Crystal  Space group  Theory  Result  measured
MoMnSi  P-62m  r2SCAN  spontaneous magnetization 0.28 T; DOS spin polarization at EF 26 %  -
CoFeAlO4  P4122  r2SCAN+U  spontaneous magnetization 0.33 T  CoFeAlO4 (spinel, Fd-3m): saturation moment per atom 0.133 μB (0 K)
trigonal CrLaMoO6  P-31c, No. 163  r2SCAN+U  spontaneous magnetization 0.30 T  -
Y5Ru2Pt  I4/mcm  r2SCAN  spontaneous magnetization 0.032 T; DOS spin polarization at EF -4 %  -
CoSi(BO3)2  R-3  r2SCAN+U  spontaneous magnetization 0.42 T  -
monoclinic GdI3O9  P21/c, No. 14  r2SCAN  spontaneous magnetization 0.40 T  -
rhombohedral Br6Li2Mn  R-3, No. 148  r2SCAN+U+rVV10  spontaneous magnetization 0.16 T  -
monoclinic Br6MnSc  C2/m, No. 12  r2SCAN+U+rVV10  spontaneous magnetization 0.21 T; DOS spin polarization at EF 60 %  -
LaY3Mo4O14  P-1  r2SCAN+U  spontaneous magnetization 0.33 T  -
U2ZrS5  Pnma  r2SCAN  spontaneous magnetization 0.41 T; DOS spin polarization at EF 76 %  -
tetragonal In2Ni8P  P4/mmm, No. 123  r2SCAN  spontaneous magnetization 0.035 T; DOS spin polarization at EF -53 %  -
NaPbNpBr6  P-31c  r2SCAN+rVV10  spontaneous magnetization 0.15 T  -
triclinic CrF8In2Pb  P-1, No. 2  r2SCAN+U  spontaneous magnetization 0.25 T  -
tetragonal Ag2AlCuS4  I-4, No. 82  r2SCAN  spontaneous magnetization 0.034 T; DOS spin polarization at EF 16 %  -
Ni2MnIn  Fm-3m  r2SCAN  spontaneous magnetization 1.03 T; DOS spin polarization at EF -58 %  saturation moment per atom 1.1 μB (powder, ground-state spontaneous magnetisation)
cubic B3Co10Mo  Fm-3m, No. 225  r2SCAN  spontaneous magnetization 0.91 T; DOS spin polarization at EF -52 %  -
PbNpBr6  C2/m  r2SCAN+rVV10  spontaneous magnetization 0.12 T  -
Rb4ScNp3Te8  R-3m  r2SCAN+rVV10  spontaneous magnetization 0.23 T  -
orthorhombic Fe5Ga7Y  Imm2, No. 44  r2SCAN  spontaneous magnetization 0.71 T; DOS spin polarization at EF -29 %  -
monoclinic Na3PuTe6Ti2  C2/m, No. 12  r2SCAN+rVV10  spontaneous magnetization 0.24 T; DOS spin polarization at EF 100 %  -
cubic CoH6LiTi  F-43m, No. 216  r2SCAN  spontaneous magnetization 0.39 T  -
monoclinic MgSe8Ti4  C2/m, No. 12  r2SCAN  spontaneous magnetization 0.080 T; DOS spin polarization at EF 87 %  -
monoclinic ClRbTe2U  P21/m, No. 11  r2SCAN+rVV10  spontaneous magnetization 0.12 T  -
rhombohedral Fe2NiV  R-3m, No. 166  r2SCAN  spontaneous magnetization 0.78 T; DOS spin polarization at EF -60 %  -
monoclinic Co4Ni2Rh3  C2/m, No. 12  r2SCAN  spontaneous magnetization 1.28 T; DOS spin polarization at EF -55 %  -
monoclinic FeMn5O12  C2/m, No. 12  r2SCAN+U+rVV10  spontaneous magnetization 1.06 T  -
Cd2Co3O8  P-1  r2SCAN+U  spontaneous magnetization 0.083 T  -
rhombohedral Np3Rb3Se8Zr  R-3m, No. 166  r2SCAN+rVV10  spontaneous magnetization 0.28 T  -
PdCrTeO6  P42nm  r2SCAN  spontaneous magnetization 0.090 T; DOS spin polarization at EF 30 %  -
rhombohedral Ba2Co9O14  R-3, No. 148  r2SCAN+U  spontaneous magnetization 0.39 T  -
antiperovskite NNi3Pd  -  r2SCAN  spontaneous magnetization 0.42 T; DOS spin polarization at EF -67 %  -
Nb3Co8Zn  R3m  r2SCAN  spontaneous magnetization 0.95 T; DOS spin polarization at EF -28 %  -